Calculated properties

Hf2SrBaO6 (Fm-3m) by HSE03 → calculated minimum vertical band gap 4.932 eV
rhodochrosite (MnCO3) (R-3c) by PBE → volume per atom 10.5 Å3/atom; vs observed: volume = 10.29 Å³/atom (295 K, diffraction)
Zn3Ni2Si (Fd-3m), under 6 GPa by PBE (remark: doubtful) → mean density of states in a window of roughly ±0.4 eV centred on EF 0.303 states/eV per atom
Ga2AlN3 (Cmc21) by PBEsol → static dielectric constant ε0 9.7
rhombohedral TiBaO3, ε_biax = +1.6% in the (0001) plane, all other strains zero by PBE → calculated E_gap 2.71 eV; vs observed: unstrained TiBaO3 (perovskite, P4mm): band gap = 3.3 eV (approximate)
ordered W0.75Mo0.25O3 (I4mm), -2.4% strain applied along the [110] axis by PET-OMAD-S (machine-learned potential) → strain energy 5.060 meV atom⁻¹, stress along the uniaxial loading direction (positive for tension) -4.825 GPa
Cd4SSeTe2 (P3m1), biaxially strained by +0.75% in the (0001) plane by r²SCAN → unit cell dimension a 4.481 Å, c 14.42 Å, density ρ 5.404 g/cm3, ⟨dNN⟩ 2.685 Å, d_min(Se–first shell) 2.662 Å, longest Se–X distance (X = first-shell neighbor) 2.702 Å
Ag2AuSn (Pmm2) by MACE-MPA-0 (machine-learned potential) → formation enthalpy -0.06 eV per atom
ordered Ge1.5Si1.5N4 (P-6), biaxially strained by -1.5% in the (0001) plane by PBEsol → calculated E_gap 3.25 eV
ZrSiC2 (P63mc) by RPBE (remark: doubtful: it includes the strain energy of another functional's geometry) → formation enthalpy -0.05 eV per atom
Al2PAs (P-4m2), on the lattice of Ga2PAs by GW (G0W0@PBE) → calculated minimum vertical band gap 2.088 eV
δ-Al3Ni2 by PBEsol → mean density of states in a window of roughly ±0.2 eV centred on EF 0.269 states/eV per atom